Computed values

Crystal	Symmetry	Case	Method	Remark	Result	observed
HfCN$_{2}$Cl$_{2}$	Cmmm, orthorhombic	-	r²SCAN	-	enthalpy of formation -1.14 eV/atom	-
AgMn2InTe4	I-42m	-	r2SCAN+rVV10	-	enthalpy of formation -0.43 eV/atom	-
Hf3ZrNi4	Pmm2	-	r²SCAN	-	mean formation energy of a set of vacancies 2.17 eV	-
PtIn	P213	(210) surface	r²SCAN	-	surface energy σ 1.04 J/m2	-
W$_{4}$TaC$_{5}$	Amm2, orthorhombic	-	r²SCAN	-	net magnetic moment μ 0.00 μB per atom	-
Ta$_{2}$MnCu$_{3}$Rb$_{6}$Se$_{4}$S$_{8}$	Fddd, orthorhombic	-	r²SCAN	-	bulk modulus K 20 GPa	-
Zr$_{5}$Se$_{8}$	Cm, monoclinic	-	r2SCAN+rVV10	-	enthalpy of formation -1.52 eV/atom	-
NaZr2Ru2Ge2O	P4/nmm	-	a learned potential, on a structure that the potential relaxed and DFT didn't	-	V$_{MLIP}$ (MLIP-relaxed geometry, not DFT-relaxed) 17.01 Å3/atom; energy of formation ΔE$_{f}$ from a machine-learned interatomic potential at the geometry optimized with that potential rather than DFT -1.095 eV/atom; machine-learned force field energy above the hull of competing phases (MLFF-optimised geometry, not optimised by DFT) 190 meV/atom	-
(001) TaMgSr$_{2}$O$_{5}$F surface	Cm, monoclinic	-	r²SCAN	-	surface energy σ 1.11 J/m2	-
PbW$_{4}$Ta	P4/nmm, tetragonal	-	r²SCAN	-	volumetric mass density 16.77 g cm⁻³; crystal binding energy relative to isolated atoms 6.99 eV/atom; DOS at the Fermi level 0.585 per eV per atom	-
Pt2B	P-3m1	(20-21) surface	r2SCAN+rVV10	-	work function φ 5.44 eV	-
BeAl2SiN4	Pmn21	-	r²SCAN	-	bulk modulus K 218 GPa	-
W$_{4}$V$_{2}$O$_{17}$	C2/m, monoclinic	-	r²SCAN	-	Wulff shape elongation 1.63; flatness of the equilibrium crystal shape 1.51; fraction of the Wulff shape covered by the predominant {hkl} family 50 %; mean specific surface energy of the Wulff polyhedron 0.43 J/m2; formation energy E$_{f}$ of 5 nm NPs -2.262 eV/atom; sphericity (Wulff construction) 0.77	-
(101) HfCu$_{2}$I$_{6}$ surface	P2$_{1}$/c, monoclinic	-	r2SCAN+rVV10	perhaps lowered by a distortion	surface energy σ 0.22 J/m2	-
AlOs$_{3}$Si$_{2}$	P$\bar{3}$m1, trigonal	-	r²SCAN	-	volumetric mass density 14.11 g cm⁻³; energy relative to competing phases 2 meV/atom; crystal binding energy relative to isolated atoms 6.64 eV/atom; DOS at the Fermi level 0.33 per eV per atom	-
(010) AlSr$_{2}$HF$_{6}$ surface	Pnma, orthorhombic	-	band alignment in G0W0 (on r2SCAN's bands)	-	G0W0 ionization potential of the most stable surface 8.12 eV; one-shot GW electron affinity at the most stable facet -0.36 eV	-
Ga$_{12}$SrO$_{19}$	P6$_{3}$mc, hexagonal	-	HSE	-	mean atomic volume 10.4 Å3/atom	-
Al$_{2}$InP$_{3}$	Cmc2$_{1}$, orthorhombic	-	r2SCAN+rVV10	-	enthalpy of formation -0.60 eV/atom	-
(01$\bar{1}$1) Y$_{3}$KO$_{4}$F$_{2}$ surface	P$\bar{3}$m1, trigonal	-	r2SCAN+rVV10	-	surface energy σ 0.92 J/m2	-
(0001) InAu$_{8}$Pd$_{3}$ surface	P3m1, trigonal	-	r²SCAN	-	surface energy σ 0.85 J/m2	-
BaB2C2	P4/mbm	-	GGA-PBEsol	-	bulk modulus K 128 GPa	-
Zn$_{5}$SbO$_{7}$F	Pmn2$_{1}$, orthorhombic	-	HSE	-	net magnetic moment μ 0.00 μB per atom	-
TaNaTe$_{2}$	P6$_{3}$/mmc, hexagonal	elements: metals	r2SCAN+rVV10	-	lowest antisite pair formation energy 5.26 eV	-
CuO2	Pbca	-	r2SCAN+U+rVV10	-	bulk modulus K 128 GPa	-
Al2SbAs	Pmn21	(160) surface	r2SCAN+rVV10	-	surface energy σ 0.74 J/m2	-
KGeTaO$_{5}$	Pna2$_{1}$, orthorhombic	-	HSE	-	calculated direct band gap 5.68 eV	-
(131) W$_{5}$Sc$_{2}$B$_{7}$ surface	Cmcm, orthorhombic	-	r²SCAN	-	work function φ 4.44 eV	-
GaAlTe2	C2/c	-	r²SCAN	-	calculated direct band gap 1.17 eV	-
NiSi	Cmcm, orthorhombic	-	r²SCAN	-	mean atomic volume 11.4 Å3/atom	NiSi (Pnma): volume 12.10 Å³/atom (diffraction)
Zr$_{3}$O$_{3}$N$_{2}$	C2/c, monoclinic	-	r²SCAN	-	shear modulus 51 GPa; Young's modulus (Y) 125 GPa	-
Bi4AuMo2ReO16	P2	-	HSE	-	calculated direct band gap 0.39 eV	-
CaCdIn4Se4S4	F-43m	-	r2SCAN+rVV10	-	enthalpy of formation -0.89 eV/atom	-